BaCu2(PO4)2·H2O (P212121): theory against experiment

Volume
- calculated, r²SCAN: 11.5 Å³/atom
- calculated, r²SCAN+U: 11.49 Å³/atom
- expt.: 11.44 Å³/atom (293 K, diffraction)